Computed values

Q: What does HISS+SOC give for a sheet of Sr2SnI6 (space group C2/m) (2 layers)?
A: The electron affinity is 3.57 eV.

Q: What does DFT-LDA give for the (11-20) surface of Sr2CN2F2 (space group P-3m1) (10.0 Å film)?
A: The electron affinity is 1.36 eV.

Q: What does HSE give for TiZrO4(100) (space group P-42_1m) (9.4 Å film)?
A: The electron affinity is 3.94 eV.

Q: What does r²SCAN+D3(BJ) give for a freestanding sheet of Nb3SBr7 (space group P3m1) (3 layers) (remark: doubtful)?
A: The electron affinity is 6.13 eV.

Task: estimate the HSE12s+SOC result for Al2B2N3As(010) (space group Cm) (4.0 Å film) (remark: doubtful: this k-mesh is coarse for a metal).
Answer: electron affinity 3.25 eV

Task: estimate the TASK result for Hf_{Ti} in a sheet of TiS2I2 (1 in 8).
Answer: electron affinity 4.83 eV

Q: What does HISS give for CdS(101) (space group P4_2/mnm) (10.7 Å film)?
A: The electron affinity is 3.90 eV.
In experiments on CdS (P63mc), the electron affinity is 4.8 eV (single crystal, photoemission).

Q: What does HSE12 give for a (110)-oriented film of CsH2N (about 10 Å thick (on the ordered crystal's own axes))?
A: The electron affinity is 0.70 eV.

Q: What does HSE06+D3 give for a freestanding sheet of ZnPSeS2 (space group C2/m) (2 layers)?
A: The electron affinity is 3.52 eV.

Q: What does N12-SX give for Al3InP2Sb2(11-20) (space group R3m) (10.5 Å film)?
A: The electron affinity is 4.03 eV.

Task: estimate the r²SCAN+SOC result for BiMgCa(100) (space group I4/mmm) (4.5 Å film).
Answer: electron affinity 3.24 eV

Task: estimate the vdW-DF3-opt1 result for CsIBr2(11-20) (space group R-3m) (16.1 Å film).
Answer: electron affinity 4.27 eV

Task: estimate the GGA-PBEsol result for the (11-20) surface of KMg2Cd2As3 (space group R-3m) (11.0 Å film).
Answer: electron affinity 3.78 eV

Task: estimate the HSE06+D3 result for a freestanding sheet of Sb2S3 (space group P2_1/c) (4 layers).
Answer: electron affinity 3.68 eV

Task: estimate the DFT-LDA result for a freestanding sheet of NbS2F2 (space group P-1) (2 layers).
Answer: electron affinity 3.94 eV

Q: What does HISS give for In2ScYN4(010) (space group P2_1/m) (8.3 Å film)?
A: The electron affinity is 3.30 eV.

Q: What does r²SCAN give for Cd5Se3Te2(010) (space group R3m) (4.4 Å film)?
A: The electron affinity is 3.52 eV.

Q: What does HSE06+D3(BJ) give for a freestanding sheet of Sb4S3Te3 (space group P2/m) (1 layer)?
A: The electron affinity is 4.85 eV.

Task: estimate the HSE12s result for a freestanding sheet of CoCl3 (space group R-3) (1 layer).
Answer: electron affinity 4.71 eV

Q: What does HSE give for AlInAsSb(110) (space group Pmn2_1) (15.0 Å film)?
A: The electron affinity is 3.77 eV.

Task: estimate the r²SCAN result for Na2CsH3(010) (space group Immm) (9.5 Å film).
Answer: electron affinity 0.40 eV

Q: What does HSE give for neutral V_{Mn} in a sheet of Mn2CdBr6 (36-atom cell)?
A: The electron affinity is 6.56 eV.

Q: What does HSE give for AgLa2P2O(110) (space group C2/m) (12.1 Å film)?
A: The electron affinity is 2.16 eV.

Q: What does GGA-PBEsol give for Mg2BaS3(010) (space group Immm) (12.9 Å film)?
A: The electron affinity is 3.08 eV.

Q: What does HISS give for the (110) surface of NiBiO4 (space group I41md) (7.1 Å film) (remark: doubtful: this k-mesh is coarse for a metal)?
A: The electron affinity is 6.45 eV.

Q: What does HSE give for GaIn3PSb3(010) (space group Cm) (11.1 Å film)?
A: The electron affinity is 3.80 eV.

Q: What does HSE give for Zn2HgMgS4(11-20) (space group R3m) (9.8 Å film)?
A: The electron affinity is 3.62 eV.

Q: What does HSEsol give for the (010) surface of Rb2In2As2O (space group C2/m) (10.7 Å film)?
A: The electron affinity is 3.03 eV.

Task: estimate the DFT-LDA result for ZnAgAsO4(100) (space group I-4) (5.0 Å film).
Answer: electron affinity 4.59 eV

Q: What does r²SCAN+D3(BJ)-ATM give for NaBC(11-20) (space group P6_3/mmc) (4.2 Å film)?
A: The electron affinity is 2.52 eV.

Q: What does DFT-LDA give for Be2LiNaAs2(11-20) (space group P-3m1) (5.7 Å film)?
A: The electron affinity is 3.63 eV.

Task: estimate the r²SCAN+rVV10 result for a freestanding sheet of SnMgSi2O6 (space group R3) (2 layers) (remark: doubtful).
Answer: electron affinity 0.74 eV